We ran PBEsol on a sheet of Bi3 Ge1 Sb3 Se12 Sn2 (remark: doubtful: the cell and its end members may not have kept one structure) and found that its alloy formation energy referenced to the corresponding GeBiSbSe₄ and SnBiSbSe₄ sheets is -1.296 meV atom⁻¹.
We ran r2SCAN on the (110) C3 Hf1 Nb1 Ta1 surface (space group I4mm) (thickness t = 9.0 Å) (remark: doubtful) and found that its electron work function is 3.36 eV.
When the (110) surface of ScAlN2 (space group P4/mmm) (8.7 Å film) is calculated with PBEsol, the electron affinity χ is 2.42 eV.
When the (111) surface of vacancy-ordered double perovskite Cs2SnCl6 (space group Fm-3m) (6.2 Å film) is calculated with LDA, the surface energy γ is 0.15 J m⁻².
When the (010) ditantalum pentoxide surface (space group Cmmm) (thickness t = 13.0 Å) is calculated with HSE03, the computed direct gap Eg,dir is 3.156 eV. Measurements on bulk Ta2O5 (Amm2) find a band gap of 4.0 eV (powder, diffuse reflectance).
We ran PBEsol on nickel (space group Fm-3m) (remark: doubtful) and found that its net magnetization is 0.61 μB/atom. Experimentally, it has a saturation moment per atom of 0.616 μB (extrapolated to 0 K).
When the (100) surface of MnP-type PtGe (space group Pnma) (5.7 Å film) is calculated with PBEsol, the mean nearest-neighbour distance is 2.470 Å, the separation of the film's two opposite outermost atomic planes is 4.791 Å and the shortest nearest-neighbor distance is 2.466 Å.
We ran PBEsol on the (100) surface of In2GaNAs2 (space group Imm2) (3.8 Å film) and found that its electron affinity χ is 3.86 eV.
When the (001) surface of orthorhombic PtSi (space group Pnma) (9.0 Å film) is calculated with PBEsol, the electron work function is 4.75 eV. In experiments on PtSi (Pnma), the work function is 5.4 eV (300 K).
When the (0001) α-quartz silicon(IV) oxide surface (space group P3₂21) (thickness t = 9.1 Å) is calculated with PBE+D3, the computed band gap Eg is 3.79 eV. When bulk SiO2 (quartz, P3121) is measured, the band gap is 9.0 eV (approximate).
We ran PBE+SOC on the (0001) Ge1 Ti1 surface (space group P6₃/mmc) (thickness t = 15.2 Å) and found that its DOS at EF is 0.467 states/eV per atom.
When the point defect Ni_Al⁰ in nickel monoaluminide (space group R-3m) (Al-rich limit, 32-atom supercell under +1.6% (0001) biaxial strain ({111} of the parent cubic lattice)) is calculated with LDA (remark: doubtful: it includes the strain energy of another functional's geometry), the formation energy E_f is 1.56 eV.
When the (001) orthorhombic nickel monogermanide surface (space group Pnma) (thickness t = 11.7 Å) is calculated with PBE, the mean nearest-neighbour distance is 2.364 Å, the separation of the film's two opposite outermost atomic planes is 10.49 Å and the shortest nearest-neighbor distance is 2.346 Å.
We ran LDA on SnO (space group Pmn21) (remark: doubtful: it relaxed to a cell whose proportions differ from the given one's by over 8%) and found that its computed direct gap Eg,dir is 1.863 eV. Experiment gives SnO (P4/nmm) a smallest direct gap of 2.27 eV.
We ran PBE+D3 on the (110) zinc-blende indium monophosphide surface (space group F-43m) (thickness t = 10.3 Å) and found that its ionization potential (IP) is 5.10 eV. Measurements on it find an ionisation energy of 5.69 eV (zincblende, (110) face, 300 K, photoemission).
When the (100) Al6 Co1 surface (space group C2/m) (thickness t = 12.9 Å) is calculated with r2SCAN (remark: doubtful: it includes the strain energy of another functional's geometry), the surface energy γ is 0.85 J m⁻².